Calculated properties

Crystal; Symmetry; Case; lab value; Theory; Remark; Static permittivity
CaBiO2Cl; #63; -; -; DFT-PBEsol; -; 23.1
orthorhombic zinc germanium nitride; -; +1.5% biaxial strain in the (001) plane; -; DFT-r2SCAN; -; 10.5
YSc2InN4; #25; -; -; DFT-PBEsol; doubtful; 61.0
In3AlP4; #121; -; -; DFT-r2SCAN; -; 11.8
Mg2CdZn2Se5; #160; +1.5% biaxial strain in the (0001) plane, other dimensions held; -; DFT-PBEsol; doubtful; 9.8
Na2SiSeO6; R3; on the lattice of Na2SiTeO6; -; r2SCAN+D3(BJ); -; 8.9
21R-silicon carbide; #160; +3.6% uniaxial strain along [1-100]; unstrained SiC (wurtzite, P63mc): static permittivity 9.66 (six-layer hexagonal cell); DFT-r2SCAN; -; 10.1
copper(I) tetracyanoborate (CuBC4N4); #215; +1.2% biaxial strain in the (111) plane; -; r2SCAN+D3(BJ); -; 3.3
MgZn2Se3; P3m1; -; -; DFT-PBEsol; -; 9.3
Y3CuSnS7; #173; +2% biaxial strain in the (0001) plane; -; DFT-r2SCAN; -; 16.1
calcium metaniobate (CaNb2O6); #12; -; CaNb2O6 (Pbcn): static permittivity 22.8 (298 K, component 11, at 5-500 kHz); DFT-PBEsol; -; 16.1
AgCdIrH6; #216; -; -; N12; -; 27.4
RbNa2TaSe4; #121; -; -; r2SCAN+D3(BJ); -; 7.7
chalcopyrite AGS; -; -0.75% uniaxial strain along [001]; unstrained AgGaS2 (I-42d): static permittivity 8.41 (average over crystal directions); DFT-PBEsol; doubtful; 10.2
lutetium niobate (LuNbO4); #125; -; LuNbO4 (C2/c): static permittivity 17.4 (ceramic, microwave frequency (GHz)); DFT-r2SCAN; -; 22.0
NaCaTeI; #160; -; -; DFT-PBEsol; -; 9.6
BaMgZrSe4; #125; +1.6% biaxial strain in the (001) plane; -; DFT-r2SCAN; -; 8.0
BeCd2Zn2S5; Imm2; -; -; DFT-PBEsol; -; 9.4
KSbTe2; #160; -; -; DFT-PBEsol; doubtful; 35.3
Al3PAs2; I-4m2; -; -; SG4; -; 11.3
two-layer pseudowollastonite (calcium metasilicate); #15; +1.2% uniaxial strain along [001]; unstrained CaSiO3 (α, C2/c): static permittivity 6.82 (ceramic, at microwave frequency); DFT-PBEsol; -; 10.5
chalcopyrite silver aluminum disulfide; #122; -; -; PBEsol+D3(BJ); -; 8.1
MgNaAgSnS4; #82; +2.4% uniaxial strain along [001], other dimensions held; -; DFT-r2SCAN; -; 7.4
AgAlSiTe4; #82; -; -; DFT-PBEsol; -; 12.6